Simulation summary

* Hf2BiNaO6 [#146]: PBEsol average electron effective mass 0.58 m₀
* spinel dicobalt silicate: AM05 average DOS within approximately ±0.4 eV of the Fermi level 0.575 states/eV per atom, spin polarization ratio near the Fermi energy -97.06 %, max. atomic spin moment ms 2.570 Bohr magnetons; vs experiment: Co2SiO4 (Pnma): ordered moment 3.87 μB (single crystal, for Co, Co1 site (4a), neutron diffraction)
* Ba2N [R-3m]: PBE+D3(BJ) mean atomic volume 33.6 Å3/atom; vs experiment: volume 35.03 Å³/atom (293 K, diffraction)
* Sc3NSe3 [P-62m], +3% uniaxial strain along [11-20]: CHGNet 0.3.0 (machine-learned potential) mean atomic volume 20.4 Å3/atom
* AlInScN3 [#8]: vdW-DF-C09 (remark: doubtful) hole effective mass mh* harmonically averaged over directions 1.257 m₀
* ScIn2N3 [Cmc21], +1% uniaxial strain along [001], other dimensions held: r2SCAN+rVV10 theoretical direct band gap 1.968 eV
* NaH4N3C3O4 [#2], +2% axial strain along [001] at fixed cross-section: PET-MAD-S 1.6+D3(BJ) (machine-learned potential) energy difference ΔE with respect to the unstrained lattice 1.226 meV/atom, uniaxial tensile stress (negative in compression) 1.931 GPa
* AlW3 [#223]: r2SCAN mean atomic volume 15.4 Å3/atom